DFT results

Crystal & Space group & Case & Method & Result & lab value \\
\hline
Ba2HgAs2 & Cmc21 & -2.4% biaxial strain in the (001) plane & M08-SO & calculated E_g^dir 1.786 eV & - \\
La4PdO7 & C2/m & -4.5% uniaxial strain along [100], other dimensions held & EV93 & calculated E_g^dir 0.950 eV & - \\
MgBr2 & Fm-3m & - & rVV10 & calculated E_g^dir 2.371 eV & MgBr2 (P-3m1): band gap = 8.2 eV \\
C3H2F6O4S2 & P21 & at 2 GPa & HSE06+D3 & calculated E_g^dir 7.189 eV & - \\
CB4Cl6O & R3m & +3% shear strain between [0001] and [11-20] & HSE06+D3 & calculated E_g^dir 5.465 eV; elastic strain energy 0.151 meV per atom; shearing stress (τ) 0.071 GPa & - \\
Na2Rb2TeSe & Imma & - & HSE06 hybrid DFT & calculated E_g^dir 2.880 eV & - \\
Sr2ZrPbO6 & R3 & - & CAM-B3LYP & calculated E_g^dir 7.157 eV & - \\
HfZrO4 & Cmmm & - & DD-PBE0 & calculated E_g^dir 5.630 eV & - \\
Al2Ga2S5Se & C2 & -1.5% biaxial strain in the (001) plane & SCAN & calculated E_g^dir 1.620 eV & - \\
SrAg2GeS2Se2 & P1 & -3% biaxial strain in the (010) plane & evGW@r2SCAN & calculated E_g^dir 1.368 eV & - \\
Cs2NaScCl6 double perovskite & Fm-3m & +1% biaxial strain in the (001) plane & HSE06 hybrid DFT & calculated E_g^dir 5.553 eV; elastic strain energy 0.736 meV per atom; average of the two in-plane principal stresses (tension taken as positive) 0.379 GPa & - \\
La2S2HF & P-6m2 & - & HSE06 hybrid DFT & calculated E_g^dir 3.174 eV; reciprocal of the direction-averaged inverse hole effective mass 0.925 m_0; G_VRH 51.11 GPa; Young's modulus E in the Hill approximation 128.5 GPa; C11 178.4 GPa; C12 76.03 GPa & - \\
SiO2 & Fd-3m & - & r2SCAN meta-GGA & calculated E_g^dir 6.047 eV & SiO2 (P42/mnm): optical gap = 8.75 eV (single crystal, 290 K, optical absorption threshold) \\
Cu2AlBSe4 & I-4 & - & DFT (PBEsol) & calculated E_g^dir 1.387 eV & - \\
Pb3Sn2S2Te3 & R3m & - & HSE06 hybrid DFT & calculated E_g^dir 0.727 eV & - \\
CSe2 & P42/mnm & - & HSE06+D3 & calculated E_g^dir 3.233 eV; C11 2.76 GPa; C12 2.83 GPa; C13 2.49 GPa; C33 4.02 GPa; C44 0.96 GPa & - \\